How well do first-principles methods describe CrS (P63/mmc)?

### Density
| source | value | notes |
|---|---|---|
| experiment | 4.85 g/cm³ | hexagonal |
| PBEsol | 5.246 g/cm³ | calculated |
| r2SCAN | 4.37 g/cm³ | calculated |

### Lattice constant a
| source | value | notes |
|---|---|---|
| experiment | 3.455 Å | NiAs type |
| PBEsol | 3.294 Å | calculated |

### Lattice constant c
| source | value | notes |
|---|---|---|
| experiment | 5.76 Å | NiAs type, composition may deviate from nominal |
| experiment | 5.71 Å | NiAs type (B8) |
| experiment | 5.766 Å | NiAs type |
| PBEsol | 5.659 Å | calculated |

### Volume
| source | value | notes |
|---|---|---|
| experiment | 14.81 Å³/atom | diffraction |
| BEEF-vdW | 14.77 Å³/atom | calculated |
| PBEsol | 13.3 Å³/atom | calculated |
| LDA | 12.21 Å³/atom | calculated |
| revTPSS | 14.04 Å³/atom | calculated |
| r2SCAN | 15.96 Å³/atom | calculated |